Calculated properties

Calculations on V₂TaSn (Cmcm, #63) (-2.25% biaxial strain in the (001) plane) with PET-OMat-S (machine-learned potential) yield a lowest optical phonon frequency at Γ (imaginary shown as negative) of 85.66 cm⁻¹. Calculations on KCl₂ (C2/m, #12) with DFT (PBEsol) yield a volume of 31.3 Å^3/atom. Calculations on W₅Mo₄ (I4/mmm, #139) (-3% biaxial strain in the (100) plane) with hybrid DFT (HSE06) yield a volume of 15.0 Å^3/atom. Calculations on Na₂MnSnCl₆ (R3, #146) with DFT (PBEsol) yield a directionally averaged hole effective mass (harmonic mean) of 0.748 m0, a Voigt–Reuss–Hill shear modulus of 10.64 GPa, a Hill Young's modulus EH of 28.56 GPa, an elastic modulus C11 of 43.70 GPa, an elastic modulus C12 of 23.32 GPa and an elastic modulus C13 of 24.28 GPa. Calculations on Zr₃CuZn₂ (P4/mmm, #123) with DFT (PBEsol) yield a N(E) within ~0.2 eV of EF of 0.846 states/eV per atom, a Voigt–Reuss–Hill shear modulus of 31.64 GPa, a Hill Young's modulus EH of 87.32 GPa, an elastic modulus C11 of 143.6 GPa, an elastic modulus C12 of 107.7 GPa and an elastic modulus C13 of 111.9 GPa. Calculations on ordered Mg₀.₂Cd₀.₈S (R3m, #160) with PET-MAD-S 1.6 (machine-learned potential) yield an elastic modulus C44 of 13.87 GPa, a ν (Hill average) of 0.379, a longitudinal sound velocity vl (polycrystalline) of 4.359 km s⁻¹, a polycrystalline shear wave velocity of 1.923 km s⁻¹ and an elastic Debye temperature θD of 221.5 K. Calculations on Fe₆IrRh₂Au₃ (C2/m, #12) with vdW-DF-cx (remark: doubtful: it includes the strain energy of another functional's geometry) yield a ΔHf of 0.12 eV per atom. With hybrid DFT (HSE06), we obtain for AgYSn₂ (P4/mmm, #123) a calculated band gap of 0.00 eV. With HSEsol, we obtain for ScAuAg (I4mm, #107) a calculated band gap of 0.00 eV. Calculations on antiperovskite Sc₃SnC with DFT (r2SCAN) yield an electron-phonon coupling parameter of 0.192 and an electron MFP at 300 K of 7.955 nm. Calculations on Al5P4As (I-4m2) with PET-OMat-S (machine-learned potential) yield a Voigt–Reuss–Hill shear modulus of 45.38 GPa, a Hill Young's modulus EH of 114.3 GPa, an elastic modulus C11 of 149.0 GPa, an elastic modulus C12 of 31.34 GPa, an elastic modulus C13 of 58.46 GPa and an elastic modulus C33 of 120.0 GPa. With RPA@r2SCAN, we obtain for MoSiC₂ (R3m, #160) a ΔHf of 0.32 eV per atom. Calculations on skippenite (Bi₂Se₂Te) (R3̄m, #166) with rVV10 yield a volume of 31.9 Å^3/atom. In the lab, it shows a volume of 29.43 Å³/atom (diffraction). Calculations on GeSc₂SeTe₃ (R3m, #160) with r2SCAN+rVV10 (remark: without LO-TO splitting) yield an ω_max(Γ) of 262 cm⁻¹. With DD-RSH-CAM+SOC, we obtain for CaPbTi₂O₆ (P4mm, #99) a calculated band gap of 4.06 eV. Calculations on La₂LiCuZn₄ (Amm2, #38) with optB86b-vdW yield a N(E) within ~0.2 eV of EF of 0.564 states/eV per atom.